DFT results

* MgAg2SnSe4 (space group I-42m), As substituting for Se, 5% As: r²SCAN net magnetic moment of the simulation cell (spin only) 1 μB, max. atomic spin moment ms 0.313 μB
* RuSnSe (space group P21/c), (100) surface plane, 11.8 Å film: r2SCAN+SOC CBM depth below vacuum 3.92 eV
* Ba3RuCu2O9 (space group P-3m1): r2SCAN+D3(BJ)-ATM mean density of states in a window of roughly ±0.4 eV centred on EF 0.408 states/eV per atom, DOS spin polarization near EF 57.27 %, max. atomic spin moment ms 0.911 μB
* Mg3Y3IrPt2 (space group P-62m), (10-10) surface, 12.6 Å film: SG4 mean density of states in a window of roughly ±0.2 eV centred on EF 0.662 states/eV per atom
* HfSnS2 (space group R-3m), neutral Hf vacancy, 36-atom cell, from the pure elements: PET-OMAD-S (machine-learned potential) E_form 3.79 eV
* lonsdaleite (C): TASK computed E_gap 3.66 eV [observed: C (diamond, Fd-3m): band gap 5.47 eV]
* Pt2Fe3Si2 (space group C2/m): PBEsol mean density of states in a window of roughly ±0.4 eV centred on EF 0.797 states/eV per atom, DOS spin polarization near EF -38.19 %, Hill-averaged shear modulus GH 67.96 GPa, E_Hill 183.7 GPa, maximum phonon frequency at Γ (simulation cell) 367.4 cm-1, max. atomic spin moment ms 2.148 μB
* Sr2CuNi3Sb4 (space group P-4m2), C_i⁰, 30-atom cell, from the pure elements: HSE06 (remark: doubtful: it includes the strain energy of another functional's geometry) E_form 2.99 eV
* V2MoS6 (space group C2/m), ultrathin sheet, 1 layer: vdW-DF2 (remark: doubtful: it includes the strain energy of another functional's geometry) ΔEf -0.84 eV atom⁻¹
* hexagonal Hg2NBr, Se_Br (6-fold site), 1 in 8: r²SCAN lattice constant a 6.683 Å, cell length c 11.30 Å, ⟨d⟩ from the doped site to its 6 NNs 3.341 Å, change in cell volume per atom 0.341 %
* TaWSiC3 (space group Cm): r²SCAN lattice constant a 5.517 Å, cell parameter along the b axis 3.183 Å, cell length c 8.459 Å, crystallographic density Dx 9.589 g/cc, avg. NN distance rNN 1.980 Å, avg. distance from W to its 4 NNs 2.056 Å
* MgHfNiZn (space group F-43m): PBEsol elastic tensor component C44 75.50 GPa, Poisson's ratio from the Hill-averaged bulk and shear moduli 0.300, isotropic aggregate VP 4.642 km/s, aggregate shear-wave velocity VS 2.482 km/s, elastic Debye temperature θD 331.2 K